Computed values

Ag2Al [P4/nmm], Pt substituting for Ag (next to 12 Ag), 1 in 16 by LDA (remark: doubtful) → DOS near EF (about ±0.4 eV) 0.371 states/eV per atom
TiCu2Al [Fm-3m], Pt substituting for Cu, 1 in 16 by revTPSS (remark: doubtful: it includes the strain energy of another functional's geometry) → ΔE_sub -1.57 eV
CrCo4 [I4/m] by PBEsol+DMFT → largest lasting magnetic moment of any d shell in the paramagnetic regime 0.401 Bohr magnetons, maximum short-time (τ = 0) d-shell moment 2.093 Bohr magnetons, ratio of the quasiparticle effective mass to the band mass 1.688
yttrium copper oxide (YCuO₃) [Pnma, No. 62], (100) slab, d_slab = 12.4 Å by TASK → valence band maximum below the vacuum level 5.76 eV
Mg₂NiAg intermetallic [P4/mmm, No. 123], neutral Ni vacancy, periodic cell with 32 atoms by PBEsol → DOS near EF (about ±0.4 eV) 0.408 states/eV per atom
CuIn₃P₂S₂ [P-4m2, No. 115] by SOGGA11 → mean atomic volume 23.9 Å³ per atom
CaI₂ (calcium iodide), freestanding sheet by HSE06 → electron affinity 2.36 eV
FeCo₃ intermetallic [R-3m, No. 166], (11-20) slab, d_slab = 7.4 Å by r²SCAN → DOS near EF (about ±0.2 eV) 0.769 states/eV per atom, spin polarization near EF -67.02 %, highest spin moment of any atom 3.276 Bohr magnetons
Cs2KMoBr4Cl2 [I4/mmm] by MACE-MPA-0+D3(BJ) (machine-learned potential) → maximum phonon frequency at Γ (simulation cell) 319.3 cm^-1
14H-lead iodide by rVV10 → enthalpy of formation -0.99 eV atom⁻¹ [experiment: PbI2 (P-3m1): formation enthalpy -175.5 kJ/mol (standard enthalpy quoted from a thermochemical table)]
WZnAl₂ intermetallic [I4/mmm, No. 139], Ge-on-Al substitution, 1 out of 18 by PBEsol → ΔE_sub 0.61 eV
hafnium titanium chromium carbide (Hf₂TiCrC₄) [C2/m, No. 12], (010) slab, d_slab = 7.8 Å by MACE-MPA-0 (machine-learned potential) → surface energy γ 2.82 J/m²
gadolinium scandium antimonide (GdScSb) [P4/nmm, No. 129] by rMS-RPBEl (remark: doubtful: it includes the strain energy of another functional's geometry) → enthalpy of formation -0.88 eV atom⁻¹
chromium silver sulfide (Cr₂AgS₄) [I4₁/amd, No. 141], Zn-on-Ag substitution, 1 out of 4 by PBEsol → ΔE_sub -1.37 eV
yttrium iron boride (YFeB) [P4/nmm, No. 129], neutral antisite Y on the Fe sublattice, pure-element reservoirs, 24-atom supercell by PBEsol → defect formation enthalpy ΔHf 4.33 eV
Ir₂Co₅ intermetallic [R-3m, No. 166], (11-20) slab, d_slab = 3.9 Å by r²SCAN (remark: doubtful: it includes the strain energy of another functional's geometry) → surface energy γ 2.58 J/m²